According to GGA-PBEsol, a substitutional Br impurity at the Te site (Br_Te) in orthorhombic LaTeCl (Pnma) (25% Br) has a calculated largest eigenvalue gap in the neighborhood of the Fermi level of 0.831 eV and a calculated gap between the highest occupied and lowest unoccupied levels of 0.000 eV.
At the r²SCAN+D3(BJ) level, a neutral S vacancy (V_S) (site 2 of 4) in monoclinic ordered W0.5Mo0.5S2 (Pm) (36-atom cell) shows a calculated largest eigenvalue gap in the neighborhood of the Fermi level of 0.599 eV and a calculated gap between the highest occupied and lowest unoccupied levels of 0.599 eV. In the lab, undoped W0.5Mo0.5S2 (alloy, P63/mmc) shows a band gap of 1.4 eV (photoluminescence at ambient conditions).
At the mBJ level, a neutral Zr vacancy (V_Zr) (site 1 of 2) in orthorhombic ordered Zr0.75Hf0.25O2 (Pmm2) (24-atom cell) shows a calculated largest eigenvalue gap in the neighborhood of the Fermi level of 4.732 eV and a calculated gap between the highest occupied and lowest unoccupied levels of 0.000 eV.
At the GGA-PBEsol level, orthorhombic LuYAl2O6 (Imm2) shows a calculated largest eigenvalue gap in the neighborhood of the Fermi level of 4.419 eV and a calculated gap between the highest occupied and lowest unoccupied levels of 4.419 eV.
At the r²SCAN level, ilmenite-type MnSnO3 (R-3) shows a calculated largest eigenvalue gap in the neighborhood of the Fermi level of 0.812 eV and a calculated gap between the highest occupied and lowest unoccupied levels of 0.812 eV.
At the r²SCAN level, a substitutional Br impurity at the S site (Br_S) (site 1 of 4) in hexagonal ordered W0.25Mo0.75S2 (P-6m2) (4.17% Br) shows a calculated largest eigenvalue gap in the neighborhood of the Fermi level of 0.422 eV and a calculated gap between the highest occupied and lowest unoccupied levels of 0.000 eV.
According to HSE, In3P2As (Cm) has a calculated largest eigenvalue gap in the neighborhood of the Fermi level of 0.923 eV and a calculated gap between the highest occupied and lowest unoccupied levels of 0.923 eV.
At the HSE06@PBE level, Al substituting for Ga (site 2 of 2) in InGa2N3 (P63mc) (1 in 12) shows a calculated largest eigenvalue gap in the neighborhood of the Fermi level of 1.721 eV and a calculated gap between the highest occupied and lowest unoccupied levels of 1.721 eV.
According to DFT-LDA, a substitutional Mg impurity at the Ga site (Mg_Ga) in corundum-type Ga2O3 (1 in 16) has a calculated largest eigenvalue gap in the neighborhood of the Fermi level of 2.721 eV and a calculated gap between the highest occupied and lowest unoccupied levels of 0.000 eV. Measurements on undoped Ga2O3 (α, corundum, R-3c) find a band gap of 5.1 eV.
According to HSE, a neutral Bi-on-S antisite defect (Bi_S) (site 3 of 3) in monoclinic ordered Bi2S1.5Te1.5 (Cm) (30-atom cell) has a calculated largest eigenvalue gap in the neighborhood of the Fermi level of 0.210 eV. Experiment gives undoped Bi2S1.5Te1.5 (alloy, R-3m) a band gap of 0.2 eV (ARPES at 10-80 K).
At the r²SCAN level, monoclinic GeSi5 (P2/m) shows a calculated largest eigenvalue gap in the neighborhood of the Fermi level of 0.698 eV and a calculated gap between the highest occupied and lowest unoccupied levels of 0.698 eV.
According to GGA-PBE, a neutral Sb vacancy (V_Sb) in a sheet of BSb (32-atom cell) has a calculated largest eigenvalue gap in the neighborhood of the Fermi level of 0.289 eV and a calculated gap between the highest occupied and lowest unoccupied levels of 0.000 eV.